First-principles data

Q: What does HSE06 hybrid DFT give for orthorhombic NbTl3O4 [#44]?
A: The volume is 22.6 Å³/atom.

Q: What does HSE06 hybrid DFT give for cubic Tl3OCl [#221]?
A: The volume is 29.4 Å³/atom.

Q: What does r2SCAN meta-GGA give for orthorhombic MgCa2AsN [#46]?
A: The volume is 19.1 Å³/atom.

Task: estimate the HSE06+D3 result for BaH2 [P63/mmc].
Answer: volume 18.3 Å³/atom
Experiment gives BaH2 (Pnma) a volume of 18.54 Å³/atom (diffraction).

Q: What does r2SCAN meta-GGA give for BiInO4 [Cmmm]?
A: The volume is 13.4 Å³/atom.

Q: What does r²SCAN+rVV10 give for trigonal LaCl9 [#143]?
A: The volume is 29.9 Å³/atom.

Q: What does r²SCAN+rVV10 give for trigonal TiCsOF3 [#157]?
A: The volume is 16.8 Å³/atom.

Q: What does r2SCAN meta-GGA give for rhombohedral Th9Cu2P2O16 [#166]?
A: The volume is 15.2 Å³/atom.

Task: estimate the r²SCAN+rVV10 result for orthorhombic AgRb2P [#63].
Answer: volume 30.4 Å³/atom

Q: What does DFT (PBEsol) give for BaCu4Se3 [Cmcm]?
A: The volume is 19.2 Å³/atom.

Q: What does r2SCAN meta-GGA give for cubic RbCs2SbO3 [#198]?
A: The volume is 26.4 Å³/atom.

Q: What does r2SCAN meta-GGA give for tetragonal Cu2CsS2 [#139]?
A: The volume is 21.6 Å³/atom.

Q: What does r2SCAN meta-GGA give for ScTiH4 [P4/mmm]?
A: The volume is 8.1 Å³/atom.

Q: What does DFT (PBEsol) give for tetragonal Nb4BaO5F [#123]?
A: The volume is 13.1 Å³/atom.

Q: What does r²SCAN+rVV10 give for orthorhombic PtPr [#63]?
A: The volume is 24.3 Å³/atom.

Q: What does r2SCAN meta-GGA give for Cu2HgS3 [Imm2]?
A: The volume is 19.7 Å³/atom.